Measurements on V2O5 (Pmmn) find a volume of 12.80 Å³/atom (292 K, diffraction). We ran PET-OMat-S (machine-learned potential) on vanadia (V₂O₅) in I4/mmm and found that its atomic volume is 12.3 Å³/atom.